Formula  Symmetry  Case  Method  Remark  Result  experiment
ScSbTe3  -  2D slab  HSE06 hybrid DFT  -  computed band gap 1.41 eV  -
TaMoAs2  P21/m  -  DFT (PBE)  -  mean distance from Ta to its 6 nearest neighbours 2.674 Å  -
Li2ClBr  Pmc21  -  DFT-LDA  -  volume 21.4 Å³ per atom  -
CsVBr3  P63/mmc  -  r2SCAN meta-GGA  not the ground state  volume 32.7 Å³ per atom  volume 31.36 Å³/atom (diffraction)
InGaSe2  -  sheet, two layers, parallel, Se over Se  DFT-LDA  doubtful  electron affinity 4.77 eV  -
ZrTi2PdSi4  Pm  -  DFT-LDA  -  density of states within about 0.4 eV of the Fermi level 0.615 states/eV per atom  -
HfSn3Se8  R-3m  -  r2SCAN meta-GGA  -  computed band gap 0.29 eV  -
In3GaTe2SeS  P3m1  3 + 3 superlattice  r²SCAN+D3(BJ)  -  density 5.302 g/cm³; mean distance to the nearest neighbour 2.657 Å; lattice constant a 4.067 Å; lattice constant c 51.18 Å; mean distance from Se to its 3 nearest neighbours 2.596 Å; mean distance from S to its 3 nearest neighbours 2.549 Å  -
RuPtIr2Co2  Pm  1 + 1 superlattice  DFT-LDA  -  mean distance from Ru to its 12 nearest neighbours 2.635 Å; mean distance from Pt to its 12 nearest neighbours 2.656 Å  -
MoTe2  -  2D slab, two layers, turned 180°, Te over Te  r²SCAN+rVV10  -  computed smallest direct gap 1.294 eV  -
MoSe2  -  2D slab, two layers, parallel, Se over Se  rev-vdW-DF2  -  lattice constant a 3.299 Å; mean distance to the nearest neighbour 2.538 Å; height between the outermost atoms 10.50 Å; spacing of the two layers' centres 7.145 Å  -
V  Im-3m  -  SCAN  -  volume 13.1 Å³ per atom  volume 13.72 Å³/atom (diffraction)
TaSSe  -  2D slab, two layers, parallel, Se over a hollow  PBE+D3(BJ)  -  density of states within about 0.2 eV of the Fermi level 0.791 states/eV per atom; binding energy of the two layers 0.549 J/m²  -
Ni2SeTe  P-6m2  -  PET-OMat-S (machine-learned potential)  -  volume 16.9 Å³ per atom  -
ZrTi  P-3m1  2 + 2 superlattice  DFT (PBEsol)  -  density of states within about 0.4 eV of the Fermi level 1.197 states/eV per atom; Drude plasma energy (mean over directions) 3.314 eV; Drude plasma energy (in the basal plane) 3.555 eV; Drude plasma energy (along c) 2.771 eV; resistivity times mean free path, ρλ (mean over directions) 15.95 10⁻¹⁶ Ω m²; resistivity times mean free path, ρλ (in the basal plane) 14.32 10⁻¹⁶ Ω m²  -
α-Hf  -  -  DFT (PBE)  -  lattice constant a 3.202 Å; lattice constant c 5.055 Å; density 13.21 g/cm³; mean distance to the nearest neighbour 3.132 Å; mean distance from Hf to its 12 nearest neighbours 3.167 Å  a = 3.195, c = 5.051 Å, density 13.1 g/cm³ (hcp, 293 K)
Ga3AlN2Sb2  Cm  -  MACE-MPA-0 (machine-learned potential)  -  formation energy -0.15 eV per atom  -
Ga2TeSe  -  2D slab, two layers, parallel, Te over a hollow  LDA+SOC  doubtful  ionization energy 5.36 eV  -
LaYSc2O6  P-3m1  1 + 1 superlattice  DFT (PBE)  -  electron effective mass 0.98 electron masses  -
Mg3AsP  P3m1  1 + 1 superlattice  WC  -  hole mass (harmonic mean over directions) 0.234 m_e  -
BaAsP  P6/mmm  2 + 2 superlattice  DFT-LDA  -  density of states within about 0.4 eV of the Fermi level 0.452 states/eV per atom  -
ZrSSe  -  2D slab, two layers, turned 180°, S over Se  PBE+D3(BJ)  -  computed band gap 0.43 eV  -
CoCuAl2  P21  -  LAK  -  computed band gap 0.00 eV  -
GaTe  -  2D slab, two layers, turned 180°, Te over Ga  PBE+D3(BJ)  -  ionization energy 4.89 eV  -